DFT results

With r2SCAN meta-GGA, we obtain for orthorhombic Cu2V2O7 (copper divanadate) (Fdd2, orthorhombic) a maximum atomic magnetic moment μ_max of 0.65 Bohr magnetons, a spontaneous magnetization of 0.00 T and a magnetic energy difference ΔE = E_other − EFM (lowest-energy other order) of -10 meV per magnetic atom. Experiment gives it an ordered moment of 0.93 μB (for Cu, neutron diffraction).